When GeZr2O6 (No. 21) is calculated with HSE06@PBE, the theoretical smallest direct gap is 6.281 eV.
We ran HSE06 on CuAu-ordered AlInAs2 (P-4m2) (+1.6% uniaxial strain along [110]) and found that its theoretical smallest direct gap is 1.322 eV.
We ran HSE06@PBE on magnesium cadmium telluride (MgCd2Te3) (No. 156) (+1.2% [11-20] uniaxial strain) and found that its theoretical smallest direct gap is 1.762 eV.
We ran HSE06@PBE on GeSn2N4 (No. 11) (under an applied pressure of 5 GPa) and found that its theoretical smallest direct gap is 2.068 eV.
When Ca2Mg4AsBi3 (No. 8) is calculated with PBE+D3(BJ), the theoretical smallest direct gap is 0.452 eV.
When RbPb2O6I (No. 225) is calculated with PW91, the theoretical smallest direct gap is 1.919 eV.
When rhombohedral barium metatitanate ((10-10) plane strained biaxially by +1.6%, remaining dimensions unchanged) is calculated with HSE06, the theoretical smallest direct gap is 4.782 eV. Experimentally, unstrained BaTiO3 (tetragonal, P4mm) has a smallest direct gap of 3.13 eV (single crystal, 298 K, from k^2 extrapolation, optical absorption edge).
When an isolated sheet of magnesium cadmium chloride (MgCdCl4) (-0.75% in-plane biaxial strain) is calculated with HSE06@PBE, the theoretical smallest direct gap is 5.793 eV.
When Ba2CaTeO6 (No. 87) is calculated with HSE06@PBE, the theoretical smallest direct gap is 4.769 eV.
We ran rev-vdW-DF2 on SnO (tin(II) oxide) (No. 31) ([001]–[100] shear strain: +5.4%) and found that its theoretical smallest direct gap is 2.182 eV. When unstrained SnO (P4/nmm) is measured, the smallest direct gap is 2.27 eV.
We ran HSE06 on spinel MgRh2O4 (No. 227) and found that its theoretical smallest direct gap is 3.203 eV.
We ran HSE06@PBE on K2BiAsSnS6 (No. 143) (biaxially strained by +3% in the (0001) plane) and found that its theoretical smallest direct gap is 1.980 eV.
When an isolated sheet of InSbTe3 (+3.2% in-plane biaxial strain) is calculated with MS2, the theoretical smallest direct gap is 1.068 eV.
We ran AM05 on AgLi3H8N4 (No. 82) (biaxially strained by -1.5% in the (001) plane) and found that its theoretical smallest direct gap is 2.094 eV.
We ran HSE06@PBE on B2NP (No. 156) (biaxially strained by +1% in the (11-20) plane) and found that its theoretical smallest direct gap is 1.639 eV.
When barium zirconium tin oxide (Ba2ZrSnO6) (No. 123) (+1.5% [001] uniaxial strain) is calculated with LDA, the theoretical smallest direct gap is 2.409 eV. Experimentally, unstrained BaZr0.5Sn0.5O3 (alloy, Pm-3m) has a band gap of 4.2 eV (UV-vis diffuse reflectance at room temperature).